{"formula": "Au3TaTe4", "sg": "P-43m, no. 215", "xc": "r2SCAN", "volume [Å³/atom]": 31.0}
{"formula": "Y3Ag2In", "sg": "P4/mmm", "xc": "HSE06", "density of electronic states g(E) within roughly 0.4 eV on either side of the Fermi level [states/eV per atom]": 0.556}
{"formula": "KSrRhH6", "sg": "F-43m", "case": "+1% biaxial strain in the (110) plane", "xc": "HSE06", "theoretical Eg^dir [eV]": 4.457}
{"formula": "Ca2Zn3CdSe2Te4", "sg": "C2, no. 5", "xc": "vdW-DF2", "volume [Å³/atom]": 35.2}
{"formula": "silver aluminum selenide", "sg": "P-4m2, no. 115", "case": "(001) biaxial strain, ε = +0.75%", "measured": "unstrained AgAlSe2 (I-42d): volume 23.83 Å³/atom (diffraction)", "xc": "PBEsol+D3(BJ)", "volume [Å³/atom]": 23.5}
{"formula": "Sn3Se4Te2", "sg": "P-3m1, no. 164", "xc": "rVV10", "second-order elastic constant C33 [GPa]": 18.93, "second-order elastic constant C44 [GPa]": 8.54, "isotropic Poisson ratio (VRH)": 0.321}
{"formula": "Bi3O4Br", "sg": "P4/mmm, no. 123", "xc": "r2SCAN", "hole eff. mass (directional harmonic avg.) [mₑ]": 3.096}
{"formula": "InGaAlSb3", "sg": "Imm2, no. 44", "xc": "r2SCAN", "formation enthalpy [eV atom⁻¹]": -0.23}
{"formula": "LaHfGa2", "sg": "Cmmm, no. 65", "xc": "HISS", "theoretical electronic band gap [eV]": 0.00}
{"formula": "TaS2", "sg": "R-3m", "case": "-2.4% biaxial strain in the (0001) plane, other dimensions held", "measured": "unstrained TaS2 (2H, P63/mmc): highest zone-centre phonon 404 cm⁻¹ (single crystal, 300 K, Raman spectroscopy)", "xc": "LDA", "remark": "without LO-TO splitting", "top zone-centre optical mode [cm^-1]": 396}
{"formula": "ZrPtPd2", "sg": "P4/mmm", "xc": "r2SCAN", "theoretical electronic band gap [eV]": 0.00}
{"formula": "CdMgSSe", "sg": "Cm", "xc": "PBEsol+D3(BJ)", "remark": "doubtful: it includes the strain energy of another functional's geometry", "formation enthalpy [eV atom⁻¹]": -0.95}
{"formula": "TiW2", "sg": "P-3m1, no. 164", "xc": "HSE12+SOC", "theoretical electronic band gap [eV]": 0.00}
{"formula": "Co4P4SeS3", "sg": "R3, no. 146", "xc": "HSE06", "a-axis lattice constant [angstrom]": 7.698, "c [angstrom]": 9.381, "density ρ [g/cc]": 5.534, "nearest-neighbor distance averaged over all atoms [angstrom]": 2.189, "mean interatomic distance between phosphorus and its 4 nearest neighbouring atoms [angstrom]": 2.232}
{"formula": "MgZn5O6", "sg": "P-3m1, no. 164", "case": "-0.5% uniaxial deformation along [0001]", "xc": "PBEsol", "volume [Å³/atom]": 9.6}
{"formula": "CsRbLiRhBr6", "sg": "P3m1, no. 156", "case": "(11-20) biaxial strain, ε = +3%", "xc": "GLLB-SC", "theoretical electronic band gap [eV]": 2.87}
{"formula": "Cu4InAu3Sn4", "sg": "I-42m, no. 121", "xc": "PBEsol", "remark": "doubtful", "mixing energy relative to CuInSn and CuAuSn in the P42/mmc structure [meV atom⁻¹]": -5.340}
{"formula": "Mg5STe4", "sg": "I-4, no. 82", "xc": "DD-PBE0", "theoretical Eg^dir [eV]": 3.590}
{"formula": "LiCuSc2Se4", "sg": "I-42m, no. 121", "xc": "SevenNet-0 (machine-learned potential)", "remark": "without LO-TO splitting", "top zone-centre optical mode [cm^-1]": 264}
{"formula": "Cd3Zn3S2Te4", "sg": "P3m1, no. 156", "case": "applied [1-100]–[0001] shear of +1.12%", "xc": "HSE06", "theoretical electronic band gap [eV]": 0.91}
{"formula": "Cd4Hg3S6Se", "sg": "R3m, no. 160", "xc": "PBEsol", "lowest optical-branch frequency at the BZ center (negative for an imaginary mode) [cm^-1]": 16.39}
{"formula": "Cs2HOCl", "sg": "P2_1/m, no. 11", "xc": "r2SCAN", "density ρ [g/cc]": 3.705, "nearest-neighbor distance averaged over all atoms [angstrom]": 2.216, "a-axis lattice constant [angstrom]": 6.949, "unit-cell parameter b [angstrom]": 4.715, "c [angstrom]": 9.159, "β (conventional cell) [°]": 108.1}
{"formula": "strontium metatantalate", "sg": "P-31m, no. 162", "xc": "PET-OMat-S (machine-learned potential)", "average lattice thermal conductivity at 300 K [W m⁻¹ K⁻¹]": 4.097, "lattice thermal conductivity perpendicular to the c axis at 300 K [W m⁻¹ K⁻¹]": 4.869, "phonon thermal conductivity along the c-axis at 300 K [W m⁻¹ K⁻¹]": 2.554, "isotropic average of the lattice thermal conductivity tensor at 300 K in the absence of isotopic disorder [W m⁻¹ K⁻¹]": 4.101}
{"formula": "Ba5Sb2OS", "sg": "P4/mmm, no. 123", "xc": "AM05", "incompressibility [GPa]": 38}
{"formula": "BeAg2TiSe4", "sg": "I-4, no. 82", "xc": "HSE06", "theoretical Eg^dir [eV]": 2.322}
{"formula": "NbCr2C2", "sg": "R-3m, no. 166", "case": "+1.5% uniaxial deformation along [1-100]", "xc": "r2SCAN", "remark": "doubtful: the cell may not be fully relaxed", "σ_uniaxial (tensile > 0) [GPa]": 5.328}
{"formula": "KTlSe2", "sg": "I4/mcm, no. 140", "xc": "r2SCAN", "low-frequency dielectric constant": 11.8}
{"formula": "InGa5Sb6", "sg": "P3m1", "xc": "PET-OMat-S+D3(BJ) (machine-learned potential)", "remark": "without LO-TO splitting", "top zone-centre optical mode [cm^-1]": 218}
{"formula": "HfWPtS6", "sg": "P3m1, no. 156", "xc": "HSE06", "remark": "doubtful: it includes the strain energy of another functional's geometry", "formation enthalpy [eV atom⁻¹]": -0.83}
{"formula": "antiperovskite Sc3InN", "case": "-2.4% uniaxial deformation along [110]", "xc": "HSE06", "remark": "without LO-TO splitting", "top zone-centre optical mode [cm^-1]": 505}
{"formula": "AlTe", "sg": "C2/m", "xc": "rVV10", "volume [Å³/atom]": 32.1}
{"formula": "FrKI2", "sg": "R-3m, no. 166", "case": "(0001) biaxial strain, ε = +1.5%", "xc": "HSE06", "theoretical Eg^dir [eV]": 4.526}